compound; space group; case; method; result; measured
MgZn3Hg2Te2Se4; Cm; -; HSE; atomic volume 27.6 Å³ per atom; -
BaSrMg₂O₈; C2; 2/2 superlattice; HSE; mh* (harmonic average over directions) 2.244 m0; -
LaI₃; P6₃/m; -; HISS; computed band gap Eg 3.56 eV; LaI3 (Cmcm): band gap 3.3 eV
V₄MnCrAl₂; P4̄m2; 1/1 superlattice; r²SCAN; computed band gap Eg 0.00 eV; -
In₃Ga₃As₂Sb₄; C222; 1/1 superlattice; SOGGA; DOS near EF (about ±0.4 eV) 0.413 states/eV per atom; -
YBiIn₂O₆; P6̄m2; 2/2 superlattice; r²SCAN; atomic volume 14.7 Å³ per atom; -
BaPbBr; R-3m; -; GGA-PBEsol; atomic volume 36.5 Å³ per atom; -
CaNiSnGe₂; I4mm; -; PET-OMat-S (machine-learned potential); "G_Hill 22.19 GPa; Hill-averaged Young's modulus 60.27 GPa; C11 96.18 GPa; C12 60.51 GPa; C13 51.98 GPa; C33 116.0 GPa"; -
NaLiTa₂O₆; R3; 1/1 superlattice; SCAN; mh* (harmonic average over directions) 2.530 m0; -
Pb₃SeSI₂; P2/m; 2/2 superlattice; GGA-PBEsol; average electron effective mass 0.30 m0; -
NbSeS; P3m1; 1/1 superlattice; GFN1-xTB (tight binding); computed band gap Eg 0.00 eV; -
Sn2Ge2SPoTe2; Cmm2; 2 + 2 superlattice; r²SCAN; formation energy from the elements -0.11 eV/atom; -